hybrid DFT (HSE06) predicts that Y<sub>3</sub>BiO<sub>7</sub> in Cmcm has a theoretical band gap of 2.88 eV.

HSEsol gives KMg16Zn15Te31Br in Cm a theoretical band gap of 2.32 eV.

TASK predicts that Ba<sub>2</sub>Ta<sub>2</sub>O<sub>7</sub> in Fd-3m has a theoretical excess of the least direct gap over the band gap in TASK of 0.00 eV.

DFT (r2SCAN) predicts that Sc<sub>4</sub>Hf<sub>3</sub>Zr<sub>2</sub>C<sub>6</sub>N<sub>2</sub>HF in R3m has a magnetic moment of 0.00 μB/atom.

DFT (r2SCAN) gives La8Sc8SbAsSe12S8Br2 in P1 a density of 4.97 g/cm³, an energy above competing phases of 47 meV/atom and a cohesive energy of 5.30 eV/atom.

As measured, ThIr2 (Fd-3m) has a volume of 18.73 Å³/atom (diffraction) and a formation enthalpy of -234 kJ/mol (give or take 0.035, by high-temperature direct synthesis calorimetry). DFT (LDA) gives C15 ThIr<sub>2</sub> (compare: mixture) a volume in LDA of 18.12 Å³ per atom and a formation energy in LDA of -0.805 eV per atom.

In experiments on SnSe2 (P-3m1), the formation enthalpy is -121.34 kJ/mol. r²SCAN+rVV10 gives SnSe<sub>2</sub> in P-1 a formation energy of -0.37 eV/atom.

r²SCAN+rVV10 predicts that NaLiSrZnAs<sub>2</sub> in P3m1 has a formation energy of -0.88 eV/atom.

r²SCAN, of the electrons alone, at long wavelengths predicts that pyrochlore Lu<sub>2</sub>Ge<sub>2</sub>O<sub>7</sub> in Fd-3m has a refractive index of 2.024 and a birefringence of 0.000.

DFT (r2SCAN) predicts that the (0 1 -1) face of TlLa<sub>16</sub>Ir<sub>15</sub>O<sub>48</sub> in P-1 has an ionization potential of 3.39 eV.

r²SCAN+rVV10 gives Ce<sub>2</sub>MnN<sub>3</sub> in Immm a largest atomic moment of 2.55 μB, a magnetisation of 0.00 T, a size of the spin polarisation at Fermi level of 0.00 % and a lead of parallel spins over the best other order of -124 meV per magnetic atom.

r²SCAN+rVV10, against HSE06's band edges predicts that Li vacancy in LiAs3O8 in C2/c has a defect's acceptor level, above the valence-band top of 0.96 eV and a defect's deepest level, from the nearer band edge of 0.96 eV.